Computed values

LiRh₂Si₂ (space group No. 127) was studied in r²SCAN, where its volume equals 13.4 Å³/atom.
Within PBE, PbSi5C5Sn (space group Cm) is found to have a volume of 15.2 Å³/atom.
Within PBE, Cu is found to have a volume of 12.1 Å³/atom. Measurements on it find a volume of 11.79 Å³/atom (293 K, diffraction).
VW₂ (space group No. 69) ((001) in-plane biaxial strain of +0.8%) was studied in PBEsol, where its volume equals 15.0 Å³/atom.
Within PBE, La₂HfN₂Te₂ (space group No. 187) is found to have a volume of 23.3 Å³/atom.
Within PET-OMat-S (machine-learned potential), RuCo₃Si₄ (space group No. 146) is found to have a volume of 11.5 Å³/atom.
ScAl3C3 (space group P-6m2) was studied in r²SCAN, where its volume equals 13.4 Å³/atom. Experiment gives ScAl3C3 (P63/mmc) a volume of 11.68 Å³/atom (diffraction).
CTiO₄ (space group No. 65) was studied in PBEsol, where its volume equals 8.1 Å³/atom.